B2PAs (Cm), neutral As vacancy, under +1.2% of biaxial strain in the (10-10) plane ({211} on the underlying cubic axes), 36-atom cell by DFT-r2SCAN -> total spin moment ms of the cell 1 μ_B, largest single-site spin moment (m_max) 0.314 μ_B
HfS3 (hafnium trisulfide) (P2_1/m), point defect Cr_S (site 2 of 3), 1 of 24 replaced by rVV10 (remark: doubtful: the moment doesn't fit the electron count, so bands are partly filled on this k-mesh) -> total spin moment ms of the cell 4.445 μ_B, largest single-site spin moment (m_max) 3.285 μ_B
Sr2MnGe2OS6 (P-421m) by PBEsol+DMFT (remark: not the ground state) -> largest lasting magnetic moment of any d shell in the paramagnetic regime 4.778 μ_B, maximum equal-time d-shell moment 4.802 μ_B
MgIr2In (Fm-3m), (110) surface, 11.1 Å film by r²SCAN+SOC (remark: doubtful) -> DOS near EF (about ±0.2 eV) 0.561 states/eV per atom
Heusler FeCo2Ge by PBEsol+DMFT -> largest lasting magnetic moment of any d shell in the paramagnetic regime 2.576 μ_B, maximum equal-time d-shell moment 2.762 μ_B
ordered InP0.25As0.75 (R-3m), (11-20)-oriented surface, 7.9 Å slab by DFT-r2SCAN -> DOS near EF (about ±0.2 eV) 0.338 states/eV per atom
corundum-type In2O3 (R-3c) by HISS -> calculated smallest direct gap 3.782 eV; vs experiment: In2O3 (cubic, Ia-3): band gap 2.8 eV (direct)
Cd2In2O5 (R3m), (11-20)-oriented surface, 5.3 Å slab by DFT-HSE06 -> calculated E_gap 1.8 eV
LiCN (lithium cyanide) (Pnma), (110)-oriented surface, 10.1 Å slab by LAK -> ionization energy 7.8 eV
Sc4Ag2ZnAl (R-3m), neutral point defect Ag_Sc (14-fold site), 32-atom host supercell, chemical potentials taken from the elemental phases by DFT-PBEsol -> defect formation enthalpy ΔHf 0.6 eV
D022 NbPd3 (I4/mmm), point defect Pt_Pd (site 1 of 2), 1 of 27 replaced by DFT-HSE06 -> substitution energy E_sub -0.4 eV
AuGaTe2 (Ibam), two-dimensional (2D) nanosheet, N = 2 layers by rev-vdW-DF2 -> ionization energy 5.2 eV
AgCrTiS4 (P2), point defect In_Ti (site 2 of 2), 1 of 4 replaced by r²SCAN+rVV10 (remark: doubtful: the moment doesn't fit the electron count, so bands are partly filled on this k-mesh) -> total spin moment ms of the cell 11.3 μ_B, largest single-site spin moment (m_max) 2.825 μ_B
NaBa2O6At (Fm-3m) by DFT-HSE06 -> CBM effective mass 0.47 m_0
DyTl3 (Pm-3m), Zn substituting for Tl, 1 in 24 by DFT-PBEsol -> spin polarization near EF -70.82 %, largest single-site spin moment (m_max) 4.614 μ_B
Sr6NbO8 (I4/mmm), S substituting for O (6-fold site), 1 in 16 by optPBE-vdW -> substitution energy E_sub 3.3 eV
IrI3 (iridium(III) iodide) (C2/m) by rVV10 -> ΔEf -0.5 eV per atom
Bi4Sb2SeTe8, neutral point defect Se_Sb in a sheet, 30-atom simulation cell by PBEsol+D3(BJ) -> calculated largest energy gap near the Fermi level 0.248 eV, calculated ε(lowest unoccupied) − ε(highest occupied) 0.000 eV
Mg2MnCl6, two-dimensional (2D) nanosheet by DFT (LDA) -> conduction band minimum below the vacuum level 4.9 eV
Se3S (P1) by PBEsol+D3 (remark: doubtful: it includes the strain energy of another functional's geometry) -> mixing enthalpy (reference states: Se and S, both in space group C2221) 17.04 meV/atom
Rh3Al4 (R-3m), (10-11)-oriented surface, 10.7 Å slab by DFT-r2SCAN -> work function 4.2 eV
Cs3Au2I (P4/mmm), neutral point defect V_Au, 24-atom simulation cell by DFT-r2SCAN (remark: doubtful: the result may have an error that comes from the set-up or the analysis) -> average outward displacement of the defect's nearest neighbors 0.034 Å
Fr2ZnTe2 (C2/c), neutral point defect V_Zn, 30-atom simulation cell by DFT (LDA) -> total spin moment ms of the cell 1.999 μ_B, largest single-site spin moment (m_max) 0.217 μ_B
Ni3AgSn2Sb (Cm) by DFT-PBEsol -> bulk modulus B 116 GPa
zinc-blende ZnTe by DFT-HSE06 -> calculated largest energy gap near the Fermi level 2.160 eV, calculated ε(lowest unoccupied) − ε(highest occupied) 2.160 eV; vs experiment: band gap 2.26 eV
HfSn3S3Se5 (P3m1), point defect Sb_Sn (site 1 of 3), 1 of 9 replaced by HSE06+D3(BJ) (remark: doubtful) -> calculated largest energy gap near the Fermi level 0.287 eV
Sr5BiAs2 (Fmmm), Sb substituting for As, 1 in 8 by DFT-HSE06 -> substitution energy E_sub 0.4 eV
YAu, (100) slab, t ≈ 11 Å, outermost Au atoms replaced with Co by BEEF-vdW -> work function 3.3 eV
RhPt6Au (P4/mmm), point defect Hg_Au, 1 of 4 replaced by WC -> DOS near EF (about ±0.4 eV) 1.451 states/eV per atom
InB4N4P (R3m), neutral point defect V_P, 40-atom host supercell, chemical potentials taken from the elemental phases by DFT-r2SCAN -> defect formation enthalpy ΔHf 2.3 eV
RbSnCl3 (rubidium tin trichloride) (Amm2), (010)-oriented surface, 11.4 Å slab by HISS (remark: doubtful: it includes the strain energy of another functional's geometry) -> surface energy γ -0.1 J/m²
PbSn2ZnSe3S (P1) by DFT-r2SCAN (remark: doubtful: it includes the strain energy of another functional's geometry) -> energy of mixing ΔE_mix (reference states: PbSn2ZnS4 and PbSn2ZnSe4, both in space group Cm) 6.233 meV/atom